Calculated properties

1. ordered AlP0.8As0.2 (R3m): revPBE+D3 (remark: doubtful: it includes the strain energy of another functional's geometry) ΔH_f -0.62 eV/atom
2. PbGa2O4 (Ama2): SevenNet-l3i5 (machine-learned potential) ΔH_f -1.67 eV/atom
3. scheelite-type PbWO4 (I41/a): DFT (LDA) ΔH_f -2.22 eV/atom [lab value: formation enthalpy = -1121 kJ/mol (tetragonal)]
4. NiCuAl (Imm2): DFT-PBE ΔH_f -0.35 eV/atom
5. Al4AsSb3 (R3m): SCAN (remark: doubtful: it includes the strain energy of another functional's geometry) ΔH_f -0.27 eV/atom
6. K2NaAlF6 (Fm-3m): DFT-PBEsol ΔH_f -3.20 eV/atom
7. Ti2MoWS8 (Pm): optB88-vdW (remark: doubtful: it includes the strain energy of another functional's geometry) ΔH_f -1.22 eV/atom
8. ordered In0.5Ga0.5AlO3 (R32): AM05 (remark: doubtful: it includes the strain energy of another functional's geometry) ΔH_f -2.25 eV/atom
9. Ti5TaAl2C4 (P3m1): SevenNet-0 (machine-learned potential) ΔH_f -0.83 eV/atom
10. Mo2WO9 (Cmmm): DFT-PBEsol ΔH_f -1.99 eV/atom
11. ordered Ba0.5Sr0.5Hf0.5Ti0.5O3 (I-4): DFT-PBEsol ΔH_f -3.36 eV/atom
12. HfNbCN (R3m): DFT-PBE ΔH_f -1.14 eV/atom
13. Sr2Pd3Pt (R-3m): r²SCAN+rVV10 (remark: doubtful: it includes the strain energy of another functional's geometry) ΔH_f -0.73 eV/atom
14. ScAu2 (I4/mmm): WC (remark: doubtful: it includes the strain energy of another functional's geometry) ΔH_f -0.83 eV/atom [lab value: formation enthalpy = -250.2 kJ/mol (high-temperature direct synthesis calorimetry)]
15. GeWO5 (Pmma): DFT-PBEsol ΔH_f -1.71 eV/atom
16. ordered PbTe0.5S0.5 (P4/mmm): DFT-PBEsol ΔH_f -0.37 eV/atom
17. K2NiAs2 (Cmcm): DFT-PBEsol ΔH_f -0.40 eV/atom
18. Ca3Ag3As2P (P-62m): DFT-PBE ΔH_f -0.78 eV/atom
19. Sb8Se5STe6 (P1): PET-OMAD-S+D3(BJ) (machine-learned potential) ΔH_f -0.17 eV/atom
20. tetragonal strontium titanate: DFT-r2SCAN ΔH_f -3.46 eV/atom [lab value: SrTiO3 (Pm-3m): formation enthalpy = -1680.7 kJ/mol, or -3.4839 eV/atom (298 K)]
21. Al2AsP (P3m1): DFT-PBE (remark: doubtful: it includes the strain energy of another functional's geometry) ΔH_f -0.55 eV/atom
22. Sb2STe2 (R3m), sheet, 1 layer: r²SCAN+rVV10 (remark: doubtful: it includes the strain energy of another functional's geometry) ΔH_f -0.09 eV/atom
23. WTiO4 (I-4m2): DFT-r2SCAN (remark: doubtful: it includes the strain energy of another functional's geometry) ΔH_f -2.57 eV/atom
24. Pd3Pt2NiSiGe2 (Pm): revTPSS (remark: doubtful: it includes the strain energy of another functional's geometry) ΔH_f -0.59 eV/atom